- LaNa2RbI6 in R3, rhombohedral: DD-RSH-CAM calculated band gap 5.87 eV
- AgBiOTe in P4/nmm, +0.75% shear strain between [001] and [110]: DFT (r2SCAN) calculated smallest direct gap 0.683 eV
- Ga4Ba2SeS3Te4 in Pm, monoclinic: DFT (r2SCAN) mean distance from Se to its 2 nearest neighbours 2.433 Å
- SnCuYSe3 in Ama2, orthorhombic: DFT (r2SCAN) volume 24.6 Å³/atom
- Mg2Zn3S4Se in R3m, on the lattice of Mg2Cd3S4Se: N12-SX calculated band gap 2.42 eV
- Ga3InN4 in R3m, rhombohedral: DFT (r2SCAN) calculated band gap 0.94 eV [experiment: In0.25Ga0.75N (alloy, wurtzite, P63mc): band gap = 2.71 eV (film, spectroscopic ellipsometry)]
- Ru2WNbTa2 in Cmmm, orthorhombic: HSE12s volume 15.9 Å³/atom
- SnNiAg in P4/nmm, tetragonal: DFT (r2SCAN) formation energy 0.03 eV/atom
- IrCaLiH6 in F-43m, cubic: hybrid DFT (HSE06) Poisson's ratio (Hill average) 0.275, longitudinal speed of sound in a polycrystal 4.195 km/s, transverse speed of sound in a polycrystal 2.337 km/s, elastic Debye temperature 365.2 K
- V3WS8 in P-6m2, hexagonal, cell parameters taken from WMo3S8: r2SCAN+D3(BJ) mean distance to the nearest neighbour 2.366 Å, mean distance from the V site to its 6 nearest neighbours 2.353 Å
- Mo2VNb5 in C2, monoclinic, -3% uniaxial deformation along [100]: rVV10 density of states within about 0.2 eV of the Fermi level 0.978 states/eV per atom
- TaNb in Cmmm, orthorhombic, cell parameters taken from NbMo: DFT-PBEsol density of states within about 0.2 eV of the Fermi level 1.290 states/eV per atom, mean Fermi velocity 5.796 10⁵ m/s, Drude plasma energy (mean over directions) 9.523 eV, resistivity times mean free path, ρλ (mean over directions) 3.929 10⁻¹⁶ Ω m²
- Cd2MgTe3 in Cmc2_1, orthorhombic: DFT (r2SCAN) static dielectric constant 9.2
- alpha-Ga2O3 in R-3c, rhombohedral, +1.5% uniaxial deformation along [1-100]: RS-DDH calculated smallest direct gap 5.485 eV [experiment: unstrained Ga2O3 (corundum, R-3c): smallest direct gap = 5.32 eV]
- Cd3Sr2O5 in Immm, orthorhombic: DFT-PBEsol density 6.544 g/cm³, mean distance to the nearest neighbour 2.267 Å, lattice constant a 3.359 Å, lattice constant b 4.483 Å, lattice constant c 19.97 Å, mean distance from the Cd site to its first shell of neighbours 2.229 Å
- NbAlMg2O6 in Fm-3m, cubic: DFT (r2SCAN) (remark: doubtful) hole mass (harmonic mean over directions) 1.387 m_e
- SnCdMgSeS2 in Cm, monoclinic: PET-OMat-S (machine-learned potential) shear modulus (Hill average) 26.13 GPa, Young's modulus (Hill average) 67.74 GPa, highest zone-centre vibration of the computed cell 266.9 cm⁻¹, energy of mixing from MgCdSnS3 and MgCdSnSe3 in the P3m1 structure 4.219 meV/atom, Poisson's ratio (Hill average) 0.296, longitudinal speed of sound in a polycrystal 4.273 km/s
- Cd5S3SeTe in R3m, rhombohedral: DFT (r2SCAN) formation energy -0.73 eV/atom
- TaHf2Se4Te2 in P3m1, trigonal, +0.5% uniaxial deformation along [1-100]: rVV10 volume 26.6 Å³/atom
- Co4NbSc in F-43m, cubic: r2SCAN+rVV10 formation energy -0.06 eV/atom
- BiYMg2O6 in R3, rhombohedral: vdW-DF3-opt2 volume 12.3 Å³/atom
- InAlCdS4 in I-4, tetragonal: mBEEF hole mass (harmonic mean over directions) 0.997 m_e, energy of mixing from CdIn2S4 and CdAl2S4 in the I4/m structure 6.763 meV/atom
- HfTaNbC2 in Imm2: DFT-PBEsol elastic Debye temperature 482.9 K
- AuAgRuV in Pmmm, orthorhombic: DFT (r2SCAN) (remark: doubtful) density 12.25 g/cm³, mean distance to the nearest neighbour 2.691 Å, lattice constant a 3.772 Å, lattice constant b 3.839 Å, lattice constant c 4.278 Å, mean distance from the Ag site to its 12 nearest neighbours 2.806 Å